Within DFT-PBE, a neutral germanium vacancy in lanthanum manganese germanide (LaMn$_2$Ge$_2$) (I4/mmm) (calculated in a cell of 25 atoms) is found to have a density of states N(E) averaged over approximately E$_F$ ± 0.4 eV of 0.819 states/eV per atom, a spin polarization near the Fermi level of -26.17 %, a net spin magnetisation per cell of 23.2 μ_B and a max. atomic spin moment m$_s$ of 2.754 μ_B.
A neutral Sn-on-Si antisite (4-fold site) in SnSi3O8 (Immm) (36-atom cell, from the pure elements) was studied in PW91 (remark: doubtful: it includes the strain energy of another functional's geometry), where its defect formation enthalpy ΔH$_f$ equals 3.78 eV.
Within DFT-PBEsol, a neutral N vacancy (next to 3 Ga and 3 Sc) in YSc2Ga2N5 (R-3m) (30-atom cell) is found to have a mean outward displacement of first-shell atoms from the defect site of 0.074 Å and a maximum displacement of a host atom from its unrelaxed position of 0.089 Å.
Within DFT-PBE, the (010) surface of Co2Si (Pnma) (3.7 Å film) is found to have a mean nearest-neighbour distance of 2.373 Å, a z$_{max}$ − z$_{min}$ of the slab's atomic positions of 2.324 Å and a smallest interatomic separation of 2.340 Å.
The (11-20) surface of ordered Ga$_{0.2}$Al$_{0.8}$As (R3m) (t$_{film}$ = 6.1 Å) was studied in DFT (LDA), where its VBM depth below vacuum equals 5.36 eV.
Within RPBE, a sheet of InGaS2 is found to have a CBM depth below vacuum of 4.08 eV.
Within DFT-PBE, scandium gallium aluminum nitride (ScGaAlN$_3$) (P3m1) is found to have a calculated E$_g$ (direct) of 2.627 eV.
A neutral nickel vacancy in zirconium ruthenium nickel silicide (ZrRuNiSi$_2$) (I-4m2) (calculated in a cell of 25 atoms) was studied in DFT-PBE, where its mean outward displacement of first-shell atoms from the defect site equals -0.239 Å and its maximum displacement of a host atom from its unrelaxed position equals 0.240 Å.
The (11-20) surface of HgGeSb$_2$ (R3m) (t$_{film}$ = 9.0 Å) was studied in DFT-PBE (remark: doubtful), where its work function equals 4.39 eV.
Within SevenNet-0 (machine-learned potential), nitrogen incorporated on the oxygen sublattice (site 4 of 5) in ordered Mg$_{0.4}$Zn$_{0.6}$O (R3m) (1 out of 15) is found to have a ΔE$_{sub}$ of 4.56 eV.
Zinc incorporated on the magnesium sublattice in Mg-Al compound MgAl$_4$ (P-1) (1 out of 7) was studied in PBE+D3(BJ), where its density of states N(E) averaged over approximately E$_F$ ± 0.4 eV equals 0.377 states/eV per atom.
Within DFT-PBE, pyrite-type palladium disulfide is found to have a ρ of 5.369 g/cc, a mean nearest-neighbour distance of 2.206 Å, a lattice parameter a of 5.953 Å and an average distance between S and its 4 nearest neighbours of 2.407 Å. As measured, PdS2 (phase not stated) has a density of 4.92 g/cm³ (phase prepared at 63 kbar, 1450 C, pycnometry).
Within revTPSS, a neutral oxygen vacancy (next to 4 Mg and 2 Zn) in magnesium zinc oxide (Mg$_5$Zn$_2$O$_7$) (C2/m) (pure-element reservoirs, 42-atom supercell) (remark: doubtful: it includes the strain energy of another functional's geometry) is found to have a defect formation enthalpy ΔH$_f$ of 5.49 eV.
Within SevenNet-0 (machine-learned potential), the (001) surface of B20 cobalt monogermanide (P2$_1$3) (t$_{film}$ = 9.2 Å) is found to have a γ$_{surf}$ of 0.95 J/m².
Te substituting for I (2-fold site) in TlAg2I3 (Cmcm) (1 in 12) was studied in DFT-PBEsol, where its net spin magnetisation per cell equals 1 μ_B and its max. atomic spin moment m$_s$ equals 0.248 μ_B.
Within MACE-MPA-0+D3(BJ) (machine-learned potential), a 2D slab of tin zinc telluride (SnZnTe$_2$) (R3m) (number of layers: 2) is found to have an energy of cleavage of 0.38 J/m².
Within DFT-PBE, a neutral arsenic antisite on the indium site in ordered In$_{0.5}$Al$_{0.5}$P$_{0.5}$As$_{0.5}$ (Pmm2) (calculated in a cell of 32 atoms) is found to have a mean outward displacement of first-shell atoms from the defect site of -0.008 Å and a maximum displacement of a host atom from its unrelaxed position of 0.046 Å.
Within r2SCANh+D4, a 2D slab of beta-indium(II) selenide (1-layer-thick film) is found to have a CBM depth below vacuum of 3.99 eV. As measured, InSe (layered, R3m) has an electron affinity of 4.45 eV (few layers).
Within HSE06@PBE, a 2D slab of ordered Sb$_2$S$_{1.5}$Te$_{1.5}$ (Cm) (1-layer-thick film) (remark: doubtful) is found to have a VBM depth below vacuum of 5.27 eV.
Within DFT-PBE, sulfur incorporated on the phosphorus sublattice (site 1 of 2) in dimanganese phosphide (P-62m) (1 out of 9) is found to have a lattice parameter a of 6.075 Å, a c of 3.267 Å, a mean dopant-site bond length (CN = 9) of 2.435 Å and an atomic volume change ΔΩ/Ω$_0$ of 0.374 %.
A neutral silicon vacancy (next to 8 Pd and 1 Pt) in PtPd$_5$GeSi$_2$ (P1) (calculated in a cell of 27 atoms) was studied in DFT-PBEsol, where its density of states N(E) averaged over approximately E$_F$ ± 0.4 eV equals 0.355 states/eV per atom.
The (10-10) surface of Ag-Pd-Au-Sn compound AgPd$_2$AuSn$_2$ (P-3m1) (t$_{film}$ = 8.0 Å) was studied in SevenNet-0 (machine-learned potential) (remark: doubtful: the cells may differ in a second way, such as a distortion that only some of them made, so their differences needn't come from the stated change), where its γ$_{surf}$ equals 0.51 J/m².
silver palladium oxide (Ag$_2$PdO$_2$) (Immm) was studied in DFT-r2SCAN, where its lattice parameter a equals 3.014 Å, its unit-cell edge length b equals 4.556 Å and its c equals 9.935 Å. As measured, it has a = 3.008 Å (X-ray powder diffraction, on the paper's own axes).
A neutral zinc antisite on the hafnium site in cubic Laves phase HfZn$_2$ (calculated in a cell of 24 atoms) was studied in DFT-r2SCAN, where its mean outward displacement of first-shell atoms from the defect site equals 0.003 Å and its maximum displacement of a host atom from its unrelaxed position equals 0.129 Å.
Within DFT-r2SCAN, the (100) surface of Ru-Ni-Al compound RuNiAl$_3$ (I4mm) (t$_{film}$ = 6.1 Å) is found to have a γ$_{surf}$ of 2.45 J/m².
Within HSEsol, the (0001) surface of 4H-carbon (H-terminated 12.4 Å slab) is found to have a CBM depth below vacuum of 0.79 eV.
A 2D slab of tetradymite-type Sb$_2$SeTe$_2$ (R-3m) (number of layers: 2) was studied in HSE03, where its calculated E$_g$ (direct) equals 0.590 eV. In experiments on bulk Sb2SeTe2 (R-3m), the band gap is 0.34 eV (296 K, optical transmission).
Within SevenNet-l3i5 (machine-learned potential), DyPtBi (F-43m) is found to have a volume per atom of 25.5 Å³ per atom.
Within DFT-PBE, the (110) surface of bcc Fe (Im-3m) (10.0 Å film) is found to have a net magnetic moment μ of 2.38 μ_B/atom.
A 2D slab of tungsten molybdenum rhenium selenide (W$_2$MoReSe$_8$) was studied in DFT-r2SCAN (remark: doubtful), where its density of states N(E) averaged over approximately E$_F$ ± 0.4 eV equals 0.257 states/eV per atom and its spin polarization near the Fermi level equals 47.71 %.
Si$_2$GeO$_6$ (C2) was studied in DFT-PBEsol, where its static relative permittivity equals 5.2.
The (010) surface of InAlN2 (Cm) (6.6 Å film) was studied in DFT-r2SCAN, where its CBM depth below vacuum equals 4.02 eV.